Simulation summary

SrO2 [Immm], +1% [100] uniaxial strain by r2SCAN (remark: without LO-TO splitting) → highest Γ-point phonon frequency 880 1/cm [experimental value: unstrained SrO2 (I4/mmm): highest zone-centre phonon = 865 cm⁻¹ (powder, Raman)]
GaGeBi [R-3m] by LDA (remark: without LO-TO splitting) → highest Γ-point phonon frequency 248 1/cm
ZrTiSi [I4/mmm] by PBEsol (remark: without LO-TO splitting) → highest Γ-point phonon frequency 345 1/cm
Na2LiGaF6 [Fm-3m] by r2SCAN (remark: without LO-TO splitting) → highest Γ-point phonon frequency 599 1/cm
Ge5Si2C [P3m1], +1.5% strain along the [11-20] axis, no transverse cell relaxation by r2SCAN (remark: without LO-TO splitting) → highest Γ-point phonon frequency 740 1/cm
CsAgI2 [P4/nmm] by HSE06 (remark: without LO-TO splitting) → highest Γ-point phonon frequency 126 1/cm
LaCl2I [R-3m] by HSE06+D3(BJ) (remark: without LO-TO splitting) → highest Γ-point phonon frequency 270 1/cm
NaAuF4 [I4/mcm] by SevenNet-l3i5 (machine-learned potential) (remark: without LO-TO splitting) → highest Γ-point phonon frequency 537 1/cm
TiGeAs [I4mm] by r2SCAN (remark: without LO-TO splitting) → highest Γ-point phonon frequency 249 1/cm
PtAu5 [Cmmm] by PBEsol (remark: without LO-TO splitting) → highest Γ-point phonon frequency 159 1/cm
V4RhAu3 [I4/mmm], on the lattice of Ta4RhAu3 by SevenNet-0 (machine-learned potential) (remark: doubtful: it relaxed to a cell whose proportions differ from the given one's by over 8%; without LO-TO splitting) → highest Γ-point phonon frequency 121 1/cm
CoRh4Ti5 [P4/mmm] by PBEsol (remark: without LO-TO splitting) → highest Γ-point phonon frequency 299 1/cm
K2AlGaTe4 [I-42m] by r2SCAN (remark: without LO-TO splitting) → highest Γ-point phonon frequency 317 1/cm
CrMoIr8 [P4/m] by PET-OMat-S (machine-learned potential) (remark: without LO-TO splitting) → highest Γ-point phonon frequency 230 1/cm
Ba2Te2SeS [P1], (001)-plane biaxial strain: +1.2% by r2SCAN (remark: without LO-TO splitting) → highest Γ-point phonon frequency 292 1/cm
In3AlAs2Sb2 [Cmm2], -0.5% [010] uniaxial strain by HSE06 (remark: without LO-TO splitting) → highest Γ-point phonon frequency 312 1/cm
KScSe2 [R-3m], fixed KScS2 cell by r2SCAN (remark: without LO-TO splitting) → highest Γ-point phonon frequency 314 1/cm
NiCuSb2 [P-3m1] by r2SCAN (remark: without LO-TO splitting) → highest Γ-point phonon frequency 227 1/cm
SrCd2O3 [Immm] by r²SCAN+D4 (remark: without LO-TO splitting) → highest Γ-point phonon frequency 566 1/cm
YScCu [P4/nmm] by MACE-MPA-0 (machine-learned potential) (remark: without LO-TO splitting) → highest Γ-point phonon frequency 203 1/cm
HfZr4Cu [P4/mmm] by r2SCAN (remark: without LO-TO splitting) → highest Γ-point phonon frequency 187 1/cm
SrHg3Ga [I4mm] by PBEsol (remark: without LO-TO splitting) → highest Γ-point phonon frequency 181 1/cm
ZnAu2Al [P4/mmm] by PBEsol (remark: without LO-TO splitting) → highest Γ-point phonon frequency 250 1/cm
CdTi4SnC2 [P-6m2] by PET-OMat-S (machine-learned potential) (remark: without LO-TO splitting) → highest Γ-point phonon frequency 623 1/cm
MgPb3S3Se [R3m] by PET-MAD-S 1.6 (machine-learned potential) (remark: without LO-TO splitting) → highest Γ-point phonon frequency 288 1/cm
BaIr2Ni [R-3m] by PBEsol (remark: without LO-TO splitting) → highest Γ-point phonon frequency 241 1/cm
Zn4NiAu [P4/mmm], fixed Pt4NiAu cell by r2SCAN (remark: without LO-TO splitting) → highest Γ-point phonon frequency 201 1/cm
Ti4In3 [P6/mmm] by PBEsol (remark: without LO-TO splitting) → highest Γ-point phonon frequency 276 1/cm
B2 MnPd, (001)-plane biaxial strain: -1.2% by PBEsol (remark: not the ground state; without LO-TO splitting) → highest Γ-point phonon frequency 214 1/cm
Cr4Ru [I4/m], (001)-plane biaxial strain: -1% by HSE06 (remark: without LO-TO splitting) → highest Γ-point phonon frequency 347 1/cm
Pt7Zn [Fm-3m] by rev-vdW-DF2 (remark: without LO-TO splitting) → highest Γ-point phonon frequency 207 1/cm
MgIn2HfO6 [R3], -4.5% strain along the [11-20] axis, no transverse cell relaxation by HSE06 (remark: without LO-TO splitting) → highest Γ-point phonon frequency 716 1/cm